DFT results

At the r2SCAN+U+rVV10 level, Rb3TiBr6 [P21/c] shows an atomic volume of 35.5 Å³ per atom.
According to r2SCAN, YScZn<sub>2</sub> [P4/mmm, tetragonal] has an atomic volume of 20.6 Å³ per atom.
In the lab, K2ZrGe2O7 (C2/c) shows a volume of 14.42 Å³/atom (diffraction). According to r2SCAN, K<sub>2</sub>ZrGe<sub>2</sub>O<sub>7</sub> [C2/c, monoclinic] has an atomic volume of 14.5 Å³ per atom.
According to r2SCAN, LiScPtAl [F-43m, cubic] has an atomic volume of 15.8 Å³ per atom.
According to r2SCAN, WMoCo<sub>6</sub> [P-6m2, hexagonal] has an atomic volume of 11.5 Å³ per atom.
At the r2SCAN+rVV10 level, Fr<sub>2</sub>NaCu<sub>2</sub>Cl<sub>6</sub> [C2/m, monoclinic] shows an atomic volume of 28.5 Å³ per atom.
At the r2SCAN level, YCo<sub>2</sub>Ga<sub>5</sub> [Immm, orthorhombic] shows an atomic volume of 16.0 Å³ per atom.
At the r2SCAN+rVV10 level, HgCdS<sub>2</sub> [P2<sub>1</sub>/m, monoclinic] shows an atomic volume of 24.2 Å³ per atom.
At the r2SCAN+U level, TlMnIn<sub>2</sub>O<sub>6</sub> [P1, triclinic] shows an atomic volume of 12.6 Å³ per atom.
At the r2SCAN level, W<sub>5</sub>MoAl<sub>2</sub> [P-4m2, tetragonal] shows an atomic volume of 15.3 Å³ per atom.
According to r2SCAN+U, Ba<sub>2</sub>Cu<sub>2</sub>FeO<sub>6</sub> [R-3m, rhombohedral] has an atomic volume of 14.1 Å³ per atom.
At the r2SCAN+rVV10 level, Cs<sub>3</sub>Pd<sub>2</sub>Cl<sub>7</sub> [I4/mmm, tetragonal] shows an atomic volume of 27.9 Å³ per atom.
As measured, Zr2Si (I4/mcm) has a volume of 19.29 Å³/atom (diffraction). According to r2SCAN, Zr<sub>2</sub>Si [P-62m, hexagonal] has an atomic volume of 19.8 Å³ per atom.
According to r2SCAN, Sc<sub>3</sub>FeAg [P2<sub>1</sub>/m, monoclinic] has an atomic volume of 20.4 Å³ per atom.
According to r2SCAN, Cr<sub>3</sub>RhB<sub>3</sub> [Cmcm, orthorhombic] has an atomic volume of 9.8 Å³ per atom.
At the r2SCAN level, Rb<sub>2</sub>Mg<sub>2</sub>TeO<sub>6</sub> [C2/m, monoclinic] shows an atomic volume of 14.8 Å³ per atom.